compound, space group, system, theory, remark, result, measured
LuYSbS, "R3m, No. 160", -, rev-vdW-DF2, -, net magnetization 0.00 Bohr magnetons per atom, -
RhIr₂Sn₃, "Pnma, No. 62", -, DFT-r2SCAN, -, ΔEf -0.33 eV atom⁻¹, -
KAgTa2Si4O14, P21, -, DFT-r2SCAN, -, bulk modulus 90 GPa, -
Na₃Li₂BaNbNiAs₄, "P1, No. 1", -, DFT-r2SCAN, -, density ρ 4.25 g/cc; energy above the lowest-energy combination of other phases 35 meV/atom; cohesion energy 3.33 eV atom⁻¹, -
Be2SnGeP4, P-4m2, -, DFT-r2SCAN, -, ΔEf -0.30 eV atom⁻¹, -
CuMg₂AlTe₄, "I4̄, No. 82", -, r2SCAN+rVV10, -, mean atomic volume 30.1 Å^3/atom, -
Al₂Ge₂O₇, "P1̄, No. 2", -, DFT-r2SCAN, -, electronic part of the relative permittivity at the r²SCAN level 3.53, -
KTaSb₂O₆, "Pmm2, No. 25", -, DFT-r2SCAN, -, calculated Eg (direct) 2.60 eV, -
TlSn₂Br₅, "Pna2₁, No. 33", (102) facet, r2SCAN+rVV10, -, surface energy per unit area 0.27 J m-2, -
Ti6Ni17Si7, Fm-3m, -, DFT-r2SCAN, -, net magnetization 0.00 Bohr magnetons per atom, -
BaTi₂VCo₃Sb₄, "R3m, No. 160", -, DFT-r2SCAN, -, ΔEf -0.57 eV atom⁻¹, -
LuVIr₂SbAs, "P4̄m2, No. 115", temperature: 300, DFT-r2SCAN, -, "κL along the highest-κ direction at 300 K (r2SCAN, BTE) 10.44 W/(m K); isotope-pure κph at T = 300 K, averaged over directions (BTE, r2SCAN) 10.07 W/(m K); relative weight of four-phonon processes in the scattering of heat-conducting phonons at 300 K (r2SCAN Boltzmann transport) 4.0 %; cutoff MFP giving half of the total lattice thermal conductivity at 300 K by the BTE with the r2SCAN meta-GGA 56.4 nm; κL along a at 300 K (BTE, r2SCAN) 10.44 W/(m K); lattice thermal cond. κ_latt ∥ b (T = 300 K, r2SCAN, Boltzmann eq.) 10.44 W/(m K)", -
Ca₂V₂O₇ (calcium pyrovanadate), "P2₁/c, No. 14", -, r2SCAN+U, -, ΔEf -2.90 eV atom⁻¹, "Ca2V2O7 (P-1): formation enthalpy = -3083 kJ/mol (298 K, Kubaschewski's thermochemical tables)"
Ag₂CdGeTe₄, "I4̄, No. 82", "temperature: 900, bands: hse06, carriers: holes, doping: 19", phonons at Γ and the response to a field (r2SCAN), -, ε_static as supplied to AMSET 14.2; ħω_po 16 meV, -
MnSi₆C₅N₂, "Pnnm, No. 58", -, DFT-r2SCAN, -, max. atomic moment 3.76 μB; saturation magnetic polarisation Js 0.00 T; energy of the lowest non-ferromagnetic order relative to the ferromagnetic state -365.9 meV per magnetic atom, -
Pb₄SnSe₅, "I4/m, No. 87", -, r2SCAN+rVV10, -, ΔEf -0.62 eV atom⁻¹, -
chalcopyrite copper gallium telluride, "I4̄2d, No. 122", (111) facet, r2SCAN+rVV10, may be polar, surface energy per unit area 0.61 J m-2, -
SnSi₂N₂, "Cmc2₁, No. 36", temperature: 300, DFT-HSE06, -, "BTE-calculated κ_latt in the direction of easiest heat flow at 300 K (DFT-HSE06) 61.35 W/(m K); mean phonon thermal conductivity κph at 300 K for isotopically pure material (Boltzmann transport, HSE06) 51.18 W/(m K); relative contribution of four-phonon processes to the scattering of heat-carrying modes at 300 K, from the Boltzmann transport equation with HSE06 4.0 %; MFP below which phonons contribute 50% of κ_lat at 300 K (HSE06, BTE) 252.0 nm; HSE06 lattice thermal conductivity in the a direction at 300 K from the phonon BTE 35.53 W/(m K); b-axis lattice thermal conductivity at 300 K (HSE06, phonon BTE) 45.15 W/(m K)", -
ThNi₂Si₂, "I4/mmm, No. 139", "(103) facet, no spin", DFT-PBEsol, -, work function φ 4.02 eV, -
ordered K₀.₅Na₂.₅VOS₃, "Pna2₁, No. 33", -, DFT-PBEsol, -, bulk modulus 26 GPa, -
CsTlZnSiTe₄, "C2/c, No. 15", (102̄) facet, DFT-r2SCAN, -, surface energy per unit area 0.14 J m-2, -
HfSnO₄, "Cmmm, No. 65", temperature: 300, "Boltzmann equation in PET-MAD, on a structure that the potential relaxed and DFT didn't", -, "orientationally averaged κph at T = 300 K from the BTE with MLIP force constants 31.83 W/(m K); largest eigenvalue of the κl tensor at 300 K (MLIP + BTE) 44.31 W/(m K); MLIP-BTE phonon thermal conductivity at 300 K, minimised over all directions 24.61 W/(m K); lattice thermal conductivity anisotropy ratio κ_max/κ_min at 300 K (BTE, machine-learned potential) 1.80; κL,avg (300 K, isotopically pure, BTE, MLIP) 32.46 W/(m K); phonon ⟨Γ/ω⟩ at 300 K (MLIP, BTE) 1.04 %", -
Ca₂PbS₃, "Cmcm, No. 63", carriers: both, HSE06 with spin-orbit coupling where it matters, -, CBM effective mass 0.19 m_0, -
LuScTe₂Se₂, "C2/c, No. 15", -, DFT-r2SCAN, -, net magnetization 0.00 Bohr magnetons per atom, -